DFT results

With DFT-r2SCAN, we obtain for KAlGe₂O₆ (C2/c, no. 15) a calculated band gap of 4.1 eV.
With DFT-r2SCAN, we obtain for Sc12Co5Sb (Immm) a calculated band gap of 0.0 eV.
With DFT-r2SCAN, we obtain for strontium germanate (P2₁2₁2₁, no. 19) a calculated band gap of 4.3 eV. Experimentally, SrGeO3 (cubic perovskite, Pm-3m) has a band gap of 2.7 eV.
With DFT-HSE06, we obtain for tetragonal double perovskite Cs₂AgAuCl₆ a calculated band gap of 1.0 eV.